Simulation summary

According to PET-OMAD-S (machine-learned potential), CuSiPS (R3m) (remark: without LO-TO splitting) has a highest phonon wavenumber at q = 0 (without LO–TO splitting) of 553 cm^-1.
According to DFT (PBEsol), cubic AlN (F$\bar{4}$3m) (ε$_{biax}$ = +3% in the (001) plane) (remark: without LO-TO splitting) has a highest phonon wavenumber at q = 0 (without LO–TO splitting) of 636 cm^-1. Measurements on AlN (F-43m) find a highest zone-centre phonon of 646 cm⁻¹ (film, infrared spectroscopic ellipsometry).
At the r²SCAN+D3(BJ) level, MgPb2I6 (C2/m) (+1.5% uniaxial strain along [010]) (remark: without LO-TO splitting) shows a highest phonon wavenumber at q = 0 (without LO–TO splitting) of 211 cm^-1.
According to PET-MAD-S 1.6+D3(BJ) (machine-learned potential), CS2 (R-3c) (remark: without LO-TO splitting) has a highest phonon wavenumber at q = 0 (without LO–TO splitting) of 1568 cm^-1. Experiment gives CS2 (Cmce) a highest zone-centre phonon of 1530 cm⁻¹ (ATR infrared).
According to SOGGA11, RhAl$_{3}$ (Pm$\bar{3}$n) (remark: without LO-TO splitting) has a highest phonon wavenumber at q = 0 (without LO–TO splitting) of 547 cm^-1.
At the DFT (r2SCAN) level, Cu$_{3}$VS$_{3}$Te (R3m) (remark: without LO-TO splitting) shows a highest phonon wavenumber at q = 0 (without LO–TO splitting) of 444 cm^-1.
At the DFT (PBEsol) level, ordered Mg$_{0.5}$Zn$_{0.5}$S$_{0.75}$Se$_{0.25}$ (P3m1) (under uniaxial strain of +2% in the [11$\bar{2}$0] direction, other dimensions fixed) (remark: without LO-TO splitting) shows a highest phonon wavenumber at q = 0 (without LO–TO splitting) of 373 cm^-1.
According to DFT (PBEsol), Na2CdCl4 (Cmmm) (on the lattice of Na2CdBr4) (remark: without LO-TO splitting) has a highest phonon wavenumber at q = 0 (without LO–TO splitting) of 204 cm^-1.
At the DFT (r2SCAN) level, Ni$_{3}$Sn$_{4}$ (C2/m) (shear strain of +1.2% between the [010] and [100] directions) (remark: without LO-TO splitting) shows a highest phonon wavenumber at q = 0 (without LO–TO splitting) of 242 cm^-1.
According to hybrid DFT (HSE06), ZrTiAs (I4/mmm) (at 15 GPa) (remark: without LO-TO splitting) has a highest phonon wavenumber at q = 0 (without LO–TO splitting) of 412 cm^-1.
At the DFT (r2SCAN) level, BaLa2ZnS5 (I4/mcm) (remark: without LO-TO splitting) shows a highest phonon wavenumber at q = 0 (without LO–TO splitting) of 372 cm^-1.
According to DFT (r2SCAN), AlGeTe2 (R-3m) (remark: without LO-TO splitting) has a highest phonon wavenumber at q = 0 (without LO–TO splitting) of 236 cm^-1.
At the DFT (LDA) level, InAl$_{2}$SbAs$_{2}$ (Immm) (remark: without LO-TO splitting) shows a highest phonon wavenumber at q = 0 (without LO–TO splitting) of 252 cm^-1.
According to PBEsol+D3(BJ), ZnAlAsSe (R3m) (remark: without LO-TO splitting) has a highest phonon wavenumber at q = 0 (without LO–TO splitting) of 385 cm^-1.
At the hybrid DFT (HSE06) level, Ag$_{2}$HgGaF$_{6}$ (C2/m) (remark: doubtful: it relaxed to a cell whose proportions differ from the given one's by over 8%; without LO-TO splitting) shows a highest phonon wavenumber at q = 0 (without LO–TO splitting) of 529 cm^-1.
At the hybrid DFT (HSE06) level, MoS$_{3}$ (Imma) (ε$_{biax}$ = -1% in the (001) plane) (remark: without LO-TO splitting) shows a highest phonon wavenumber at q = 0 (without LO–TO splitting) of 476 cm^-1.
According to hybrid DFT (HSE06), NaScO2 (R-3m) (at 12 GPa) (remark: without LO-TO splitting) has a highest phonon wavenumber at q = 0 (without LO–TO splitting) of 802 cm^-1.
At the DFT (LDA) level, ordered Hg$_{0.25}$Zn$_{0.75}$S$_{0.5}$Se$_{0.5}$ (Pmm2) (remark: without LO-TO splitting) shows a highest phonon wavenumber at q = 0 (without LO–TO splitting) of 315 cm^-1.
At the DFT (r2SCAN) level, Ga$_{3}$SiCN$_{3}$ (Pm) (remark: without LO-TO splitting) shows a highest phonon wavenumber at q = 0 (without LO–TO splitting) of 796 cm^-1.
At the PET-OMat-S (machine-learned potential) level, MnFe$_{2}$Al$_{3}$ (P4/mmm) (remark: without LO-TO splitting) shows a highest phonon wavenumber at q = 0 (without LO–TO splitting) of 342 cm^-1.
According to SevenNet-l3i5 (machine-learned potential), Ni$_{3}$Al (Fm$\bar{3}$m) (remark: without LO-TO splitting) has a highest phonon wavenumber at q = 0 (without LO–TO splitting) of 320 cm^-1.
According to DFT (PBEsol), Zr$_{3}$CuAu$_{2}$Ga$_{3}$Sn$_{3}$ (P$\bar{1}$) (remark: without LO-TO splitting) has a highest phonon wavenumber at q = 0 (without LO–TO splitting) of 227 cm^-1.
According to DFT (r2SCAN), Na$_{3}$AsSe$_{4}$ (I$\bar{4}$2m) (lattice parameters set to Na$_{3}$SbSe$_{4}$ values) (remark: without LO-TO splitting) has a highest phonon wavenumber at q = 0 (without LO–TO splitting) of 279 cm^-1.
At the DFT (r2SCAN) level, HgAlTlSnBr$_{4}$ (Cm) (remark: without LO-TO splitting) shows a highest phonon wavenumber at q = 0 (without LO–TO splitting) of 199 cm^-1.